Formula & Space group & System & Functional & Result & experimental value \\
\hline
LaSb & P4/mmm & - & PBEsol & heat of formation -1.03 eV per atom & LaSb (Fm-3m): formation enthalpy = -261.1 kJ/mol, or -1.353 eV/atom (300 K, direct-reaction isoperibol calorimetry) \\
PbO & P63mc & - & optB88-vdW & heat of formation -1.14 eV per atom & PbO (α, red, tetragonal, P4/nmm): formation enthalpy = -218.99 kJ/mol (298.15 K) \\
Ta5Mn4Ir & P4/mmm & +1.2% uniaxial strain along [110] & r2SCAN & a-axis length 3.055 angstrom; lattice constant c 15.62 angstrom; ρ$_{calc}$ 15.01 g/cc; mean NN distance 2.631 angstrom; minimum first-shell distance around Ir 2.774 angstrom; longest Ir bond length in the first coordination shell 3.231 angstrom & - \\
YInGaN3 & Imm2 & - & r2SCAN & mean atomic volume 12.4 Å3/atom & - \\
ordered Mg$_{0.5}$Cd$_{0.5}$Se & Amm2 & (100) plane strained biaxially by -0.5% & r2SCAN & median of the energy distribution of optical transitions 6.050 eV; strain energy 0.252 meV atom⁻¹; average in-plane stress (tensile positive) -0.179 GPa & - \\
InGa$_{6}$N$_{7}$ & R3m & uniaxial strain ε = -0.5% along [1-100] & r2SCAN & mean atomic volume 12.0 Å3/atom & - \\
BaAl$_{2}$In$_{2}$O$_{7}$ & P6$_{3}$/m & at 4.5 gigapascals & PBEsol & bulk modulus B$_{0}$ 153 GPa & - \\
ordered HfPtZn$_{0.75}$Cd$_{0.25}$ & P-1 & (010) plane strained biaxially by -1.2% & r2SCAN & mean atomic volume 17.2 Å3/atom & - \\